MoWSeSTe2 in P3m1, No. 156 (superlattice with 1/1 periodicity) was studied in PBE+D3(BJ), where its highest zone-centre vibration of the computed cell equals 408.7 cm⁻¹.
cubic barium stannate was studied in DFT (PBE), where its electron effective mass equals 0.13 m_e. Experiment gives BaSnO3 (Pm-3m) an electron mass of 0.35 m_e (film, 9e+19 carriers per cm³, La-doped, heteroepitaxial on SrTiO3, IR spectroscopy).
Within DFT (PBE), CoCu in P4/mmm (3 + 3 superlattice) is found to have a magnetic moment of 0.81 μB/atom.
Within DFT (LDA), a two-dimensional crystal of ordered GaTe0.5Se0.5 (remark: doubtful) is found to have an electron affinity of 4.18 eV.
TaSnC2 in P3m1 (4 + 4 superlattice) was studied in WC (remark: doubtful: it includes the strain energy of another functional's geometry), where its formation energy equals 0.41 eV/atom.
Bi2SnInCu2Pd2 in P3m1, No. 156 (superlattice with 1/1 periodicity) was studied in PET-MAD-S 1.6 (machine-learned potential), where its bulk modulus equals 86 GPa.
InAlPBi in P3m1 was studied in DFT (PBE), where its volume equals 29.2 Å³/atom.
Within rSCAN, L10 PtCo in P4/mmm, No. 123 (superlattice with 1/1 periodicity) is found to have a magnetic moment of 1.23 μB/atom. When PtCo (P4/mmm) is measured, the net moment is 1.2 μB/atom.